crystal, symmetry, system, theory, remark, result, measured
In5P2Sb3, Imm2, -, PET-OMAD-S (machine-learned potential), -, shear modulus (Hill average) 21.87 GPa; Young's modulus (Hill average) 57.01 GPa; Poisson's ratio (Hill average) 0.304; Vickers hardness (empirical estimate) 3.302 GPa; longitudinal speed of sound in a polycrystal 3.772 km/s; transverse speed of sound in a polycrystal 2.003 km/s, -
Sc2Cu, I4/mmm, -, GGA-PBEsol, -, elastic Debye temperature 349.6 K, -
Co2Pd2Ni3, C2/m, -, vdW-DF, -, density of states within about 0.2 eV of the Fermi level 1.028 states/eV per atom; spin polarisation near the Fermi level -75.51 %; largest spin moment on one atom 1.808 μB, -
RuO4, C2/c, +1% equibiaxial strain in (001), rev-vdW-DF2, -, "energy relative to the unstrained cell -0.112 meV/atom; mean in-plane stress, positive in tension 0.243 GPa", -
Ca3Sc3Sn2TaO14, P321, at 12 GPa, r²SCAN, -, hole mass (harmonic mean over directions) 1.691 m_e, -
SrMn2Te3, P-3m1, -, GGA-PBEsol, not the ground state, formation energy -0.5 eV per atom, -
2H-TaS2, P63/mmc, +1% equibiaxial strain in (0001), optB88-vdW, -, volume 20 Å³ per atom, unstrained TaS2 (P63/mmc): volume = 19.18 Å³/atom (diffraction)
Co2ZrSi2, I4/mmm, "ε_biax = +3% in the (100) plane, all other strains zero", r²SCAN, -, "density of states within about 0.2 eV of the Fermi level 0.481 states/eV per atom; mean in-plane stress, positive in tension 12.16 GPa", -
PdNb2S6, C2/m, at 0.5 GPa, optB88-vdW, -, density of states within about 0.2 eV of the Fermi level 0.170 states/eV per atom, -
rutile WO2, P42/mnm, -, LDA, -, density of states within about 0.2 eV of the Fermi level 0.277 states/eV per atom, -
V5RhIn2, P-4m2, -, LDA, -, density of states within about 0.2 eV of the Fermi level 0.833 states/eV per atom, -
In3Ga4AlAs8, Pm, +1% equibiaxial strain in (010), CAM-B3LYP, -, calculated smallest direct gap 2.840 eV, -